compound & symmetry & system & measured & method & remark & magnetization M [μB/atom] \\
\hline
B2 PdMn & Pm-3m & - & - & DFT-PBEsol & not the ground state & 2.23 \\
HgFe5O8 & I-4m2 & - & - & DFT-r2SCAN & - & 0.30 \\
CsTiICl2 & P4/mmm & -2.25% uniaxial strain parallel to [100] & - & LDA (VWN) & - & 0.40 \\
MnAl & Pm-3m & +3% [110]/[001] shear strain & - & DFT-PBE & - & 0.92 \\
TiOF & R-3m & +1% biaxial strain in the (0001) plane & - & DFT-PBEsol & - & 0.33 \\
Fe2CoPd & P4mm & in the Fe2CoNi lattice & - & DFT-PBE & - & 1.87 \\
In2Ti3VO9 & C2/m & - & - & PBE+U & - & 0.07 \\
MnFePtNi & Pmmm & +2.4% (010) biaxial strain & - & LAK & - & 2.03 \\
α-FeSO4 & - & ε = +2.4% along [100], all other strain components zero & - & LDA+U & - & 0.67 \\
NiPt & R-3m & - & Ni0.5Pt0.5 (alloy, Fm-3m): saturation moment per atom = 0.22 μB (average moment per atom) & DFT-PBEsol & - & 0.51 \\
LaGdO2S & P3m1 & - & - & DFT (LDA) & - & 1.40 \\
Co3PdSb8 & R-3 & - & - & DFT-PBE & - & 0.00 \\